Mean speed of sound: theory against experiment

danburite (CaSi2B2O8)
- experiment: 5.307 km/s (measured elastic constants)
- calculated, r2SCAN meta-GGA: 5.32 km/s

olivine Co2SiO4
- experiment: 4.039 km/s (measured elastic constants)
- calculated, r²SCAN+U: 4.07 km/s

Fe3S (I-4)
- experiment: 2.88 km/s (tetragonal, magnetic, powder, 300 K, NRIXS)
- calculated, r2SCAN meta-GGA: 2.6 km/s

stannite-type Cu2CoSnSe4
- experiment: 2.226 km/s (polycrystal, 97% dense, ultrasonic)
- calculated, r2SCAN meta-GGA: 2.43 km/s

alpha-Ni2SiO4
- experiment: 4.464 km/s (measured elastic constants)
- calculated, r²SCAN+U: 4.53 km/s

BiCuSCl2 (Cmcm)
- experiment: 1.633 km/s (orthorhombic Cmcm, ceramic, 300 K, pulse-echo ultrasound)
- calculated, r2SCAN meta-GGA: 2.17 km/s

CrGeTe3 (R-3)
- experiment: 1.693 km/s (polycrystal, Debye average of longitudinal and transverse speeds)
- experiment: 1.985 km/s (polycrystal, Debye average of longitudinal and transverse speeds)
- calculated, r²SCAN+rVV10: 1.98 km/s

skutterudite CoSb3
- experiment: 2.93 km/s (pulse echo)
- experiment: 2.934 km/s
- calculated, r²SCAN+rVV10: 3.26 km/s
- calculated, r2SCAN meta-GGA: 3.26 km/s